compound	space group	system	theory	volume [Å³ per atom]	experimental value
Ti3Pt	Pm-3n	-	LDA	15.0	volume = 15.91 Å³/atom (diffraction)
hcp thallium	-	-	GGA-PBE	31.1	volume = 28.57 Å³/atom (297 K, diffraction)
c-boron phosphide	-	at 5 GPa	GGA-PBEsol	11.2	BP (F-43m) at ambient pressure: volume = 11.77 Å³/atom (diffraction)
D019 Ni3Zr	P63/mmc	-	GGA-PBEsol	12.6	volume = 13.13 Å³/atom (diffraction)
smithsonite (ZnCO3)	R-3c	at 5 GPa	GGA-PBE	9.4	ZnCO3 (R-3c) at ambient pressure: volume = 9.39 Å³/atom (diffraction)
rock salt strontium oxide	-	-	PBEsol+D3(BJ)	16.4	volume = 14.99 Å³/atom (diffraction)
rock salt yttrium arsenide	Fm-3m	-	GGA-PBEsol	23.7	volume = 24.21 Å³/atom (diffraction)
B1 Ga1 P2	P-4m2	-	PW91	16.1	-
Nb1 Ru2 Ti1	P4/mmm	-	r²SCAN	15.0	-
Al3 Cu1 Ni1	P3m1	-	LDA	13.6	-
zinc blende gallium antimonide	-	at 3 GPa	PET-OMAD-S (machine-learned potential)	27.0	-
Cd2 Hg1 S3	Imm2	-	GGA-PBEsol	25.0	-
Ga6 La1	Pm-3m	-	MACE-MPA-0 (machine-learned potential)	29.5	-
Li1 S2 Sc1	P3m1	-	SevenNet-0 (machine-learned potential)	19.7	-
beta-silver iodide	P6_3mc	at 1 GPa	GGA-PBE	35.1	AgI (P63mc) at ambient pressure: volume = 34.03 Å³/atom (diffraction)
Al1 Ga2 P1 Sb2	I-4m2	-	PBE+D4	25.9	-
chalcopyrite copper gallium diselenide	-	-	GGA-PBEsol	21.5	volume = 21.76 Å³/atom (293 K, diffraction)
antiperovskite Sc3InC	Pm-3m	-	r²SCAN	18.7	-
ordered Ge0.25Si0.75	P3m1	-0.5% uniaxial strain along [0001]	PET-OMAD-S (machine-learned potential)	20.5	-
diamond cubic tin	-	-0.5% biaxial strain in the (001) plane	GGA-PBEsol	34.7	unstrained Sn (Fd-3m): volume = 34.19 Å³/atom (diffraction)
zinc blende indium phosphide	F-43m	-	PET-OMat-S (machine-learned potential)	26.5	volume = 25.03 Å³/atom (diffraction)
CdAs2	I4122	-1.6% biaxial strain in the (001) plane	GGA-PBEsol	24.2	-
hcp cadmium	P6_3/mmc	-0.75% biaxial strain in the (10-10) plane	PET-OMAD-S (machine-learned potential)	20.8	unstrained Cd (P63/mmc): volume = 21.59 Å³/atom (diffraction)
alpha-aluminum fluoride	-	+3% biaxial strain in the (0001) plane	GGA-PBEsol	11.6	unstrained AlF3 (R-3c): volume = 10.92 Å³/atom (diffraction)